- NiCoGe2 (010) surface (No. 26), 11.9 Å film: PBE vacuum work function 4.4 eV
- molybdenum diphosphide (010) surface (No. 36), 11.2 Å film: WC vacuum work function 4.8 eV
- TiAl2 (I41/amd), (001) surface, 12.1 Å film: PBE vacuum work function 4.4 eV
- GaSe, neutral Ga vacancy in a sheet, 32-atom cell: PBEsol (remark: doubtful) vacuum work function 5.5 eV
- AlB2-type molybdenum diboride (10-11) surface, 8.2 Å film: r²SCAN vacuum work function 4.9 eV
- diiron silicide (001) surface (No. 139), 17.6 Å film: r²SCAN (remark: doubtful) vacuum work function 4.5 eV
- In2Bi2As3Br3, neutral bromine vacancy (VBr) (site 1 of 3) in a sheet, 20-atom cell: rVV10 (remark: doubtful) vacuum work function 5.4 eV
- NbTaC2 (11-20) surface (No. 187), 3.7 Å film: PBE vacuum work function 3.9 eV
- Cu5Ni (100) surface (No. 12), 12.2 Å film: PBE vacuum work function 4.8 eV
- FeTeSe (Pmn21), (100) surface, 7.5 Å film: PBE (remark: doubtful) vacuum work function 4.8 eV
- ZnMgO2 (11-20) surface (No. 166), 4.6 Å film: PBEsol vacuum work function 4.3 eV
- Ni2Pt, (001) surface slab, about 12 Å thick ({110} on the underlying cubic axes), with Pd for the outermost Ni: PBEsol vacuum work function 5.0 eV
- Co2YGe2 (100) surface (No. 139), 7.8 Å film: PBEsol vacuum work function 4.3 eV
- rock-salt ZrC (Fm-3m), (001) surface, 11.8 Å film: LDA vacuum work function 4.4 eV; vs measured: ZrC (Fm-3m): work function 3.5 eV
- D03 W3Ta (110) surface, 6.7 Å film: LDA vacuum work function 5.1 eV
- body-centered cubic molybdenum (111) surface, 7.2 Å film: PBEsol vacuum work function 4.2 eV; vs measured: work function 4.3 eV (single crystal, (111) face, thermionic emission)
- WC-type tantalum mononitride (11-20) surface, 10.2 Å film: PBEsol vacuum work function 4.5 eV; vs measured: TaN (phase not stated): work function 4.3 eV (film, approximate, gate metal)
- TiHf2N3 (001) surface (No. 139), 20.2 Å film: PBEsol vacuum work function 2.5 eV
- hexagonal close-packed zirconium (0001) surface, 5.2 Å film: PBE vacuum work function 4.1 eV; vs measured: Zr (P63/mmc): work function 4.12 eV (thermionic emission)
- C2GeSi5 (010) surface (No. 8), 7.1 Å film: PBE vacuum work function 4.3 eV
- Pb2SnGe3 (100) surface (No. 119), 6.7 Å film: PBE vacuum work function 4.6 eV
- MoPBr (No. 160), isolated sheet, 4 layers: r²SCAN (remark: doubtful) vacuum work function 3.6 eV
- InMo3Se3 (0001) surface (No. 176), 4.5 Å film: PBEsol vacuum work function 4.6 eV
- PbSr (010) surface (No. 63), 12.2 Å film: PBEsol vacuum work function 2.3 eV
- HfSeTe (No. 156), isolated sheet, 1 layer: rev-vdW-DF2 (remark: doubtful) vacuum work function 4.8 eV
- elemental silver, (001) surface slab, about 10 Å thick, with Ir for the outermost Ag: PBE vacuum work function 5.6 eV
- rock-salt ScN (Fm-3m), (001) surface, 11.2 Å film: PBE vacuum work function 3.5 eV
- Sc3CoC4 (Immm), (100) surface, 6.8 Å film: PBEsol vacuum work function 3.6 eV
- L12 AlZr3 (111) surface, 7.6 Å film: LDA vacuum work function 4.2 eV
- Al4Ni3 (001) surface (No. 12), 13.7 Å film: PBE vacuum work function 4.4 eV
- CoLuTeSe (11-20) surface (No. 156), 5.6 Å film: revPBE vacuum work function 3.3 eV
- Nb3Ta (110) surface (No. 225), 9.3 Å film: PBE vacuum work function 4.6 eV